DFT results

Compound	Space group	Case	Functional	Remark	Average volume per atom [A^3/atom]	observed
tetragonal AgBa2O6Sb	#87	-	SevenNet-l3i5 (machine-learned potential)	-	15.4	-
orthorhombic TaW5	#65	-	EAM (force field)	-	16.1	-
rhombohedral Cu3Si2	#166	-	GGA-PBEsol	-	12.1	-
tetragonal IrNb2Pd	#123	-	GGA-PBEsol	-	15.7	-
SrAlAgSn2	I-4m2	-	r2SCAN+D3(BJ)	-	25.4	-
monoclinic MgO2S2Zn3	#5	-	HISS	-	15.4	-
tetragonal HgSSe4Zn4	#119	-	Stillinger-Weber (force field)	-	23.2	-
triclinic HgO8W2Zn3	#1	-	MACE-MPA-0+D3(BJ) (machine-learned potential)	-	14.6	-
monoclinic AsCsH2	#5	-	PET-MAD-S 1.6+D3(BJ) (machine-learned potential)	-	22.9	-
BaB2SiSe6	P1	-	r²SCAN	-	22.8	-
CsAgAlF6	C2	-	SevenNet-0 (machine-learned potential)	doubtful	19.2	CsAgAlF6 (Pnma): volume 15.37 Å³/atom (diffraction)
monoclinic Bi3Br4SbTe4	#8	-	r2SCAN+D3(BJ)	-	35.7	-
ZnGa2Se4	P-42m	-	r²SCAN	-	24.0	-
cubic BiIrTe	#198	-	r²SCAN	-	23.6	-
stannite-type Cu2HgSiTe4	-	-	r²SCAN	-	28.0	-
WMo2	Fmmm	-	GGA-PBEsol	-	15.4	-
MnFe2Ni	I4/mmm	-1% biaxial strain in the (001) plane	GGA-PBEsol	doubtful	10.6	-
rhombohedral Si3Sn7	#160	-	GFN1-xTB (tight binding)	-	30.1	-
orthorhombic CdGeLi2Se2Te2	#42	-	PET-OMat-S+D3(BJ) (machine-learned potential)	-	26.7	-
Sr2Sn	Fm-3m	-	r²SCAN	-	42.9	Sr2Sn (Pnma): volume 37.94 Å³/atom (diffraction)
tetragonal Se3TeY2	#115	-	vdW-DF-cx	-	23.9	-
tetragonal Ag2GeHgS4	#82	-	MS1	-	23.3	-
rhombohedral AsBaISr	#160	-	r2SCAN+SOC	-	39.1	-
TaAg2	Cmcm	-	GGA-PBEsol	-	16.8	-